When Ni2Pt (I4/mmm) is calculated with r2SCAN (remark: the magnetic order is undecided), the largest atomic magnetic moment is 0.88 μB, the saturation magnetisation μ_0M_s is 0.57 T, the unsigned degree of spin polarisation at EF is 67 % and the lowest energy among non-FM spin configurations, referenced to FM is 3 meV per magnetic atom.
We ran r2SCAN on CoNi3Sb4 (Pmma) and found that its largest atomic magnetic moment is 0.71 μB, its saturation magnetisation μ_0M_s is 0.00 T, its unsigned degree of spin polarisation at EF is 0.00 % and its lowest energy among non-FM spin configurations, referenced to FM is -6 meV per magnetic atom.
We ran r2SCAN on Co2C (Pnnm) and found that its largest atomic magnetic moment is 0.69 μB, its saturation magnetisation μ_0M_s is 0.00 T, its unsigned degree of spin polarisation at EF is 0.00 % and its lowest energy among non-FM spin configurations, referenced to FM is -19 meV per magnetic atom.
We ran r2SCAN on MoZn4In8Sn3P15O (Pm) (remark: the magnetic order is undecided) and found that its largest atomic magnetic moment is 0.49 μB, its saturation magnetisation μ_0M_s is 0.02 T and its lowest energy among non-FM spin configurations, referenced to FM is 1 meV per magnetic atom.
We ran r2SCAN on Ag8Ga7MoTe4S12 (P1) and found that its largest atomic magnetic moment is 0.56 μB, its saturation magnetisation μ_0M_s is 0.00 T and its lowest energy among non-FM spin configurations, referenced to FM is -6 meV per magnetic atom.
When RbCoO2 (I-42d) is calculated with HSE06, the largest atomic magnetic moment is 2.84 μB, the saturation magnetisation μ_0M_s is 0.00 T and the lowest energy among non-FM spin configurations, referenced to FM is -271.5 meV per magnetic atom.
When Ta2VO6 (P42/mnm) is calculated with r2SCAN+U, the largest atomic magnetic moment is 2.15 μB, the saturation magnetisation μ_0M_s is 0.00 T and the lowest energy among non-FM spin configurations, referenced to FM is -10 meV per magnetic atom.
We ran r2SCAN on kagome Fe3Sn2 and found that its largest atomic magnetic moment is 2.62 μB, its saturation magnetisation μ_0M_s is 1.04 T, its unsigned degree of spin polarisation at EF is 26 % and its lowest energy among non-FM spin configurations, referenced to FM is 9 meV per magnetic atom. As measured, Fe3Sn2 (R-3m) has an ordered moment of 2.1 μB (single crystal, for Fe, 5 K, saturation magnetization per Fe) and a net moment of 1.26 μB/atom (roughly, at 5 K, by magnetometry, on a single crystal).
When Li31MnO8SCl15 (P4mm) is calculated with r2SCAN (remark: the magnetic order is undecided), the largest atomic magnetic moment is 3.92 μB, the saturation magnetisation μ_0M_s is 0.08 T and the lowest energy among non-FM spin configurations, referenced to FM is -1 meV per magnetic atom.
We ran r2SCAN on Mn2Al (I4/mmm) and found that its largest atomic magnetic moment is 3.12 μB, its saturation magnetisation μ_0M_s is 0.00 T, its unsigned degree of spin polarisation at EF is 0.00 % and its lowest energy among non-FM spin configurations, referenced to FM is -41 meV per magnetic atom.
When CoNi2 (Cmcm) is calculated with r2SCAN, the largest atomic magnetic moment is 2.06 μB, the saturation magnetisation μ_0M_s is 1.23 T, the unsigned degree of spin polarisation at EF is 69 % and the lowest energy among non-FM spin configurations, referenced to FM is 96 meV per magnetic atom.
We ran r2SCAN on CsNi20N4 (P4/mmm) (remark: the magnetic order is undecided) and found that its largest atomic magnetic moment is 0.84 μB, its saturation magnetisation μ_0M_s is 0.30 T, its unsigned degree of spin polarisation at EF is 65 % and its lowest energy among non-FM spin configurations, referenced to FM is 0.0 meV per magnetic atom.
When Mn8Si3Sb3 (Fmm2) is calculated with r2SCAN, the largest atomic magnetic moment is 3.48 μB, the saturation magnetisation μ_0M_s is 0.00 T, the unsigned degree of spin polarisation at EF is 0.00 % and the lowest energy among non-FM spin configurations, referenced to FM is -9 meV per magnetic atom.
When Mn2AlB (P-6m2) is calculated with r2SCAN, the largest atomic magnetic moment is 2.46 μB, the saturation magnetisation μ_0M_s is 0.00 T, the unsigned degree of spin polarisation at EF is 0.00 % and the lowest energy among non-FM spin configurations, referenced to FM is -32.4 meV per magnetic atom.
We ran r2SCAN on Fe2Pt (I41/amd) and found that its largest atomic magnetic moment is 3.14 μB, its saturation magnetisation μ_0M_s is 1.85 T, its unsigned degree of spin polarisation at EF is 60 % and its lowest energy among non-FM spin configurations, referenced to FM is 78 meV per magnetic atom.
When InNb4Te4Se4 (R3m) is calculated with r2SCAN+rVV10 (remark: the magnetic order is undecided), the largest atomic magnetic moment is 0.30 μB and the saturation magnetisation μ_0M_s is 0.03 T.